Simulation summary

In the lab, TiSi (Pnma) shows a = 6.55, b = 3.64, c = 4.99 Å (published cell of synthetic TiSi, on the paper's own axes) and a density of 4.34 g/cm³ (FeB type). FeB-type TiSi (Pnma) was studied in r2SCAN meta-GGA, where its lattice constant a equals 6.509 Å, its lattice constant b equals 3.634 Å, its lattice constant c equals 4.991 Å, its density equals 4.273 g/cm³, its mean distance to the nearest neighbour equals 2.477 Å and its shortest distance from Si to its first shell of neighbours equals 2.390 Å.

Zn3Te2S (Cmc21, No. 36) was studied in r2SCAN meta-GGA, where its hole mass (harmonic mean over directions) equals 0.391 m_e.

Within PBE0@PBE, In2AlN3 (indium aluminum nitride) (Imm2, No. 44) is found to have a calculated band gap of 2.17 eV.

Within WC, orthorhombic FeSe2 (biaxial ε_∥ = -1%, (010) plane) is found to have a lowest optical phonon at the zone centre (negative if imaginary) of 148.2 cm⁻¹.

Y2ZnSe4 (yttrium zinc selenide) (P3m1, No. 156) (at 1.5 GPa) was studied in GGA-PBEsol, where its lattice constant a equals 4.500 Å, its lattice constant c equals 11.92 Å, its density equals 4.440 g/cm³, its mean distance to the nearest neighbour equals 2.546 Å and its mean distance from the Zn site to its 4 nearest neighbours equals 2.579 Å.

LaIn3 (Pm-3m) was studied in r2SCAN meta-GGA (remark: doubtful), where its mean Fermi velocity equals 6.190 10⁵ m/s.

Within GGA-PBEsol, HfZrTi2S8 (hafnium zirconium titanium sulfide) (Cmm2, No. 35) (+2% biaxial strain in (001), no Poisson relaxation) is found to have a calculated band gap of 0.20 eV.

N-melilite La2Si3N4O3 was studied in MACE-MPA-0 (machine-learned potential), where its shear modulus (Hill average) equals 81.32 GPa, its Young's modulus (Hill average) equals 208.2 GPa, its elastic constant C11 equals 285.3 GPa, its elastic constant C12 equals 110.3 GPa, its elastic constant C13 equals 100.5 GPa and its elastic constant C33 equals 236.0 GPa.

SnWO5 (tin tungsten oxide) (Pmn21, No. 31) was studied in GGA-PBE, where its energy of formation equals -1.78 eV/atom.

Within GGA-PBEsol, WGe2 (tungsten germanide) (I4/mmm, No. 139) (biaxial ε_∥ = +1%, (100) plane) is found to have a density of states within about 0.2 eV of the Fermi level of 0.299 states/eV per atom, a mean Fermi velocity of 4.764 10⁵ m/s, an energy relative to the unstrained cell of 3.326 meV/atom and a mean in-plane stress, positive in tension of 3.652 GPa.

Within GGA-PBEsol, ScGaN2 (P2/m) (on the lattice of ScInN2) is found to have a mean distance to the nearest neighbour of 2.117 Å and a mean distance from the Ga site to its 6 nearest neighbours of 2.290 Å.

Within DFT-LDA, Au5PdSn2 intermetallic (Pmm2, No. 25) is found to have an energy of formation of -0.14 eV/atom.

Within GGA-PBEsol, Ba2SnPbO6 (barium tin lead oxide) (P4/mmm, No. 123) is found to have a volume of 15.0 Å³/atom.

Within GGA-PBE, HfZrTiN3 (hafnium zirconium titanium nitride) (P3m1, No. 156) (biaxial ε_∥ = +1.5%, (0001) plane) is found to have a density of states within about 0.2 eV of the Fermi level of 0.352 states/eV per atom.

As measured, AlSb (F-43m) has a volume of 28.86 Å³/atom (diffraction). Within optB88-vdW, wurtzite AlSb is found to have a volume of 30.2 Å³/atom.

An ultrathin sheet of BiSbTe3 (in-plane ε_xx = ε_yy = +4.5%) was studied in GGA-PBEsol, where its energy relative to the unstrained cell equals 26.74 meV/atom and its mean in-plane stress, positive in tension equals 2.835 N/m.